First-principles data

| Crystal | Space group | Case | Functional | Cell volume per atom [Å^3/atom] | measured |
|---|---|---|---|---|---|
| MgIr2Si2 | Pmmn | - | r²SCAN+rVV10+SOC | 15.2 | - |
| Ta4TiCrFe2 | P4/mmm | - | MACE-MPA-0 (machine-learned potential) | 15.3 | - |
| aluminum selenide (Al2Se5) | C2/m | P = 4.5 GPa | r²SCAN+D3(BJ) | 21.8 | - |
| SrCuSeF | P4/nmm | +1.5% isotropic strain within the (001) plane | CHGNet 0.3.0 (machine-learned potential) | 18.9 | unstrained SrCuSeF (P4/nmm): volume = 18.25 Å³/atom (diffraction) |
| Cd6ZnS2Se5 | R3m | -1.2% isotropic strain within the (0001) plane | Stillinger-Weber (force field) | 25.6 | - |
| Sr2CaRhS6 | P21/c | - | PBEsol | 21.6 | - |
| Sc-Pd-Cu compound Sc3Pd2Cu | P-3m1 | - | HSE06 | 17.8 | - |
| lanthanum sodium bismuth sulfide (LaNa2BiS4) | P2/m | - | r2SCAN | 24.6 | - |